{"compound": "tetragonal AgAu2N", "space_group": "P4/mmm, No. 123", "method": "r²SCAN", "computed bandgap energy [eV]": 0.2}
{"compound": "perovskite KMgF3", "system": "-1.5% uniaxial strain along [110]", "method": "GW (G0W0 from PBE)", "computed bandgap energy [eV]": 11.4}
{"compound": "NbCrCSi", "space_group": "R3m", "system": "at 6 GPa", "method": "PBE+rVV10L", "computed bandgap energy [eV]": 0.0}
{"compound": "W4S3Se5", "space_group": "P3m1", "system": "-2% biaxial strain in the (0001) plane", "method": "HSE06@PBE", "computed bandgap energy [eV]": 1.2}
{"compound": "trigonal ordered InTe0.5Se0.25S0.25", "space_group": "P3m1, No. 156", "system": "-0.75% biaxial strain in the (0001) plane", "method": "HSE06@PBE", "computed bandgap energy [eV]": 0.9}
{"compound": "ZnSnO3", "space_group": "R-3", "system": "on the lattice of ZnGeO3", "method": "GGA-PBEsol", "computed bandgap energy [eV]": 2.1, "lab value": "unstrained ZnSnO3 (R-3): optical gap = 3.7 eV (at an unstated temperature, by optical absorption)"}
{"compound": "ordered SnS1.25Se0.75", "system": "sheet, -0.5% uniaxial strain in its plane, at right angles to a shortest lattice vector", "method": "HSEsol", "computed bandgap energy [eV]": 1.7}
{"compound": "rhombohedral SO3", "space_group": "R-3c, No. 167", "method": "GGA-PBE", "computed bandgap energy [eV]": 1.5}
{"compound": "rhombohedral ordered LiTa0.5Nb0.5O3", "space_group": "R3, No. 146", "method": "HSE06@PBE", "computed bandgap energy [eV]": 6.1}
{"compound": "orthorhombic As2Te", "space_group": "Cmce, No. 64", "system": "at 6 GPa", "method": "GGA-PBEsol", "computed bandgap energy [eV]": 0.0}
{"compound": "Zr3Cl4F2", "system": "sheet, -1.5% uniaxial strain in its plane, at right angles to a shortest lattice vector", "method": "HSE06@PBE", "computed bandgap energy [eV]": 1.6}
{"compound": "monoclinic ordered Sb2S1.5Te1.5", "space_group": "C2/m, No. 12", "method": "HSEsol", "remark": "doubtful: the step to a band edge, which was taken from another method's bands, may not hold here", "computed bandgap energy [eV]": 0.0}